First-principles data

At the PET-OMat-S (machine-learned potential) level, BeHg3Te2S2 (Cmm2) shows a volume of 28.0 Å³ per atom.
At the HSE06 level, Si3C (P-3m1) (+3% strain along [11-20], no Poisson relaxation) shows an electronic DOS in a window of about ±0.2 eV centered on the Fermi energy of 0.100 states/eV per atom, a strain energy per atom of 7.836 meV atom⁻¹ and a σ_uniaxial (tensile > 0) of 5.838 GPa.
At the MS0 level, HgGa4P4Se (R3m) (+1.5% biaxial strain in the (0001) plane) shows a mean in-plane stress (negative in compression) of 2.513 GPa.
At the r²SCAN level, Ni3AgN (Pm-3m) ((001)-plane biaxial strain: +3%) shows a wavenumber of the lowest-lying optical phonon at the Brillouin zone centre (negative if imaginary) of 135.2 cm^-1.
According to rVV10, HgGaF4 (P-1) has a wavenumber of the lowest-lying optical phonon at the Brillouin zone centre (negative if imaginary) of 30.34 cm^-1.
According to r²SCAN, SrCdS2O8 (P-3m1) has an effective mass of electrons of 0.60 m_0.
According to PBEsol, Mo2Ru4AgAl (R-3m) has a volume of 14.2 Å³ per atom.
According to r²SCAN, Ti4Cr4CN3 (I4mm) has an electronic DOS in a window of about ±0.4 eV centered on the Fermi energy of 0.504 states/eV per atom, a highest Gamma-point phonon wavenumber of the calculated cell of 665.6 cm^-1 and a mixing energy relative to TiCrN and TiCrC in the P4/nmm structure of -0.903 meV atom⁻¹.
According to LAK, hexagonal Pd2Ge (P-62m) has an electronic DOS in a window of about ±0.2 eV centered on the Fermi energy of 0.226 states/eV per atom.
According to HSE06, WNi6Sn (P4/mmm) has a ΔEf of -0.01 eV per atom.
At the GAM level, Co6In2CN (Fm-3m) shows a total magnetic moment per atom of 0.63 μ_B/atom.
At the LDA level, Ta2ZnAl (I4/mmm) (remark: doubtful) shows a Fermi velocity averaged over the Fermi surface of 4.969 10⁵ m/s.
According to PBEsol, SbInO3 (Pnma) has a ΔEf of -1.40 eV per atom.
According to PBEsol, beta-cristobalite-type GeO2 (I-42d) has a calculated minimum vertical band gap of 3.908 eV. Measurements on GeO2 (rutile, P42/mnm) find a band gap of 4.68 eV.
According to PBEsol, ordered Sn0.5Ge0.25Si0.25O2 (Cmmm) has a speed of sound (shear waves, polycrystal) of 4.327 km s⁻¹ and a Debye temperature from elastic wave velocities of 658.5 K.
At the PBEsol level, K2ZrF6 (P-31m) (remark: without LO-TO splitting) shows a highest phonon wavenumber at q = 0 (without LO–TO splitting) of 566 cm^-1.
At the PBEsol level, CaAg3Si2 (P6/mmm) (remark: without LO-TO splitting) shows a highest phonon wavenumber at q = 0 (without LO–TO splitting) of 294 cm^-1.
According to RS-DDH, Cs2PbCl4Br2 (I4/mmm) has a calculated minimum vertical band gap of 3.436 eV.
According to r²SCAN+D3(BJ), ordered MoTe0.5Se1.5 (C2/m) has a mean bond length at the Te site for 3-fold coordination of 2.702 Å.
According to PET-OMAD-S (machine-learned potential), MgSO4 (Pmn2_1) has a bulk modulus of 77 GPa. As measured, MgSO4 (Cmcm) has a bulk modulus of 64.11 GPa (neutron powder diffraction to 6.4 GPa at room temperature).
According to LDA, MgGeO3 ilmenite has a calculated energy band gap of 4.15 eV. As measured, MgGeO3 (Pbca) has an optical gap of 5.68 eV (polycrystal, 295 K, diffuse reflectance).
According to r²SCAN+rVV10, ordered SiS0.5Se1.5 (Cm) has an effective mass of electrons of 0.75 m_0.
According to HSE06, Cr8Al3B (P422) has a volume of 11.7 Å³ per atom.
At the r²SCAN level, PNO (Cc) ((001)-plane biaxial strain: +3%) shows a wavenumber of the lowest-lying optical phonon at the Brillouin zone centre (negative if imaginary) of 207.0 cm^-1, an average lattice thermal conductivity at 300 K of 41.31 W/m-K and a κl,avg (300 K, no isotope scattering) of 41.35 W/m-K.